First-principles data

tetragonal ordered MgS0.8Te0.2 (I-4) / hybrid DFT (HSE06) / volume 24.5 Å³/atom
D022 Ni3V / DFT (r2SCAN) / formation energy -0.23 eV/atom
CdI2-type SiS2 (P-3m1), at 8 GPa / r2SCAN+D3(BJ) / volume 15.8 Å³/atom [experiment: SiS2 (I-42d) at ambient pressure: volume 21.34 Å³/atom (diffraction)]
triclinic C14H14N4Se6 (P-1) / DFT (r2SCAN) / density of states within about 0.4 eV of the Fermi level 0.129 states/eV per atom
tetragonal InNiPd2 (P4/mmm) / DFT (r2SCAN) / magnetic moment 0.18 μB/atom
orthorhombic PdSn3 (Pmmn), (001) plane strained biaxially by +0.5% / MACE-MPA-0 (machine-learned potential) / energy relative to the unstrained cell 0.231 meV/atom / mean in-plane stress, positive in tension 0.305 GPa
cubic FeIrTiZn (F-43m), tetrahedral magnetic structure / DFT-LDA / density of states within about 0.4 eV of the Fermi level 1.142 states/eV per atom / largest spin moment on one atom 0.000 μB / energy relative to the parallel start 27.02 meV per Fe atom
rhombohedral NbS2 (R-3m), -3% uniaxial strain parallel to [11-20] / r2SCAN+D3(BJ) / density of states within about 0.2 eV of the Fermi level 0.553 states/eV per atom / mean Fermi velocity 4.744 10⁵ m/s / energy relative to the unstrained cell 8.238 meV/atom / uniaxial stress, positive in tension -4.695 GPa
orthorhombic Ag3NbSeTe3 (Ima2) / hybrid DFT (HSE06) / theoretical band gap 1.78 eV
hcp Ni (P63/mmc), +1.5% uniaxial strain along [0001] / PET-OMat-S (machine-learned potential) / volume 10.9 Å³/atom [experiment: unstrained Ni (Fm-3m): volume 10.94 Å³/atom (293 K, diffraction)]
rhombohedral Ba2LaO6Sb (R-3), (0001) plane strained biaxially by -1% / rSCAN / hole mass (harmonic mean over directions) 7.600 m_e / energy relative to the unstrained cell 2.315 meV/atom / mean in-plane stress, positive in tension -2.125 GPa
orthorhombic PdV2 (Cmcm) / BEEF-vdW / density of states within about 0.4 eV of the Fermi level 1.158 states/eV per atom / energy relative to the Fmmm order 41.42 meV/atom